Computed values

Compound, Symmetry, Case, expt., Functional, Remark, Calculated band-gap energy [eV]
Ga5P2As3, I-4m2, -2.4% biaxial strain in the (001) plane, "unstrained GaAs0.6P0.4 (alloy, F-43m): band gap 1.91 eV (300 K)", PBEsol, -, 1.00
ordered Ge0.25Si0.75O2, #115, -, -, PBE0@PBE, -, 7.52
wurtzite aluminium nitride, -, +2% biaxial strain in the (0001) plane, "unstrained AlN (2H, P63mc): band gap 6.05 eV (direct)", GW (G0W0 from LDA), -, 5.21
AlInMgO4, #160, -, -, r2SCAN, -, 3.30
diamond (carbon), -, +3% biaxial strain in the (110) plane, "unstrained C (diamond, Fd-3m): band gap 5.5 eV", GFN1-xTB (tight binding), -, 5.17
Mo3P, I-42m, "-3.6% biaxial strain in the (001) plane, other dimensions held", "unstrained Mo3P (I-42m): band gap 0 eV (a metal, no gap)", PBEsol, -, 0.00
ordered SnSe0.5Te1.5, #6, on the lattice of Pt2SeTe3, -, r2SCAN+rVV10, -, 0.00
AlZn2Zr, #123, -, -, PBEsol, -, 0.00
ordered TiGe0.25Si0.75, #146, -, -, PBE, -, 0.00
β-Si3N4, P63/m, -0.8% biaxial strain in the (10-10) plane, unstrained Si3N4 (amorphous): band gap 5.0 eV (approximate value), r2SCAN, -, 5.14
InAl5As6, P3m1, -, -, MS2, -, 1.18
KLaTi2O6, P4/mmm, P4/mmm order with 33% unlike pairs, -, r2SCAN, -, 2.27
ScY2AlO6, P-6m2, on the lattice of ScIn2AlO6, -, HSEsol, -, 4.65
NaCl-type erbium monosulfide, -, -1.2% uniaxial strain along [001], -, WC, not the ground state, 0.00
MoSnCu2Se6, #146, -, -, revPBE, -, 0.00
CsCdBr3 (cesium cadmium tribromide), #221, on the lattice of CsPbBr3, unstrained CsCdBr3 (P63/mmc): optical gap 4.1 eV (experimental value quoted from earlier work), LDA, doubtful: the gap is so narrow that the bands may be crossed or inverted, 0.12
HfWO5, Pmn21, -, -, PW91, -, 0.94
Sn3La5, #193, -, -, revPBE, -, 0.00
ordered Cd0.5Zn0.5Se, #186, +1.5% biaxial strain in the (0001) plane, "unstrained Cd0.5Zn0.5Se (alloy, F-43m): band gap 2.1 eV (experimental value quoted from Adachi's 2009 compilation)", HSE06@PBE, -, 1.61
NbP (niobium monophosphide), #187, -, "NbP (I41md): band gap 0 eV (a metal, no gap)", r2SCAN+SOC, -, 0.00
Lu2CdS4, #227, -, "band gap 2.5 eV (powder, 300 K, optical)", HSE06@PBE, -, 2.13
YLuO3, #156, -, -, GW (G0W0 from PBE), doubtful, 4.32
ScAsSe2Te, #160, -, -, r2SCAN+rVV10, -, 0.43
Mg6O5S, #10, -1.5% uniaxial strain along [010], -, PBEsol, -, 1.77